When a two-dimensional crystal of BiTeCl (P6₃mc) (layer count 1) is calculated with HSEsol, the theoretical smallest direct gap is 2.448 eV. Experimentally, BiTeCl (P63mc) has a band gap of 0.77 eV (an absorption edge that doping may raise slightly, at 5 K, by infrared transmission, on thin flakes).
When the (001) surface of rock-salt HfC (Fm-3m) (11.5 Å film) is calculated with PBE, the work function is 4.3 eV. Experimentally, HfC (Fm-3m) has a work function of 4.63 eV.
We ran PBEsol on the (11-20) surface of InGaAlP3 (P3m1) (4.0 Å film) and found that its surface energy is 0.7 J/m2.
When the (0001) surface of D024 Ni₃Ti (10.3 Å thick film) is calculated with r2SCAN (remark: doubtful), the density of states within about 0.2 eV of the Fermi level is 0.517 states/eV per atom.
We ran PBE on the (112̄0) surface of InBPSb (P3m1) (3.9 Å thick film) and found that its surface energy is 0.4 J/m2.
We ran PBEsol on the (112̄0) surface of CSi₃ (R3m) (9.9 Å thick film) and found that its mean distance to the nearest neighbour is 2.000 Å, its distance between the film's outermost nuclei is 9.907 Å and its shortest distance between two atoms is 1.829 Å.
We ran PBEsol on Zn₆Te₄SSe (P4̄m2) and found that its electron effective mass is 0.09 m_e.
When Ni₁₆Mn₆P₇ (Fm3̄m) is calculated with LDA, the density of states within about 0.4 eV of the Fermi level is 0.548 states/eV per atom, the spin polarisation near the Fermi level is -11.81 % and the largest spin moment on one atom is 3.328 μB.
We ran PBEsol on substitutional Ag on the Cu site in Sn₃CuAu₂ (P6₃/mcm) (Ag doping level: 25%) and found that its lattice constant a is 7.393 Å, its lattice constant c is 5.427 Å, its mean distance from the doped site to its 8 nearest neighbours is 2.783 Å and its change in volume per atom is 1.724 %.
When the (110) surface of zinc-blende GaN (F-43m) (8.0 Å film) is calculated with PBE, the ionization potential is 5.7 eV. As measured, GaN (P63mc) has an ionisation energy of 7.5 eV (p-type; sum of electron affinity and band gap).
We ran PBE on the (112̄0) surface of SnSi₃C₄ (P3m1) (8.1 Å thick film) and found that its mean distance to the nearest neighbour is 1.879 Å, its distance between the film's outermost nuclei is 7.364 Å and its shortest distance between two atoms is 1.756 Å.
When neutral H in an interstitial position in TiZrS₂Se₂ (P3̄m1) (periodic cell with 24 atoms) is calculated with PBE+D3(BJ) (remark: doubtful), the density of states within about 0.4 eV of the Fermi level is 0.255 states/eV per atom.
When substitutional Ti on the Mn site in Al₆Mn (Cmcm) (1 out of 4) is calculated with PBEsol, the substitution energy is 1.3 eV.
We ran MACE-MPA-0 (machine-learned potential) on NbYO₄ (P2/c) and found that its bulk modulus is 143 GPa.
We ran r2SCAN+rVV10 on Al substituting for B in a sheet of BN (1 in 16) (remark: doubtful) and found that its electron affinity is 1.7 eV.
We ran PBEsol on NbTaN₂ (Pmm2) and found that its lattice constant a is 2.863 Å, its lattice constant b is 2.930 Å and its lattice constant c is 5.072 Å.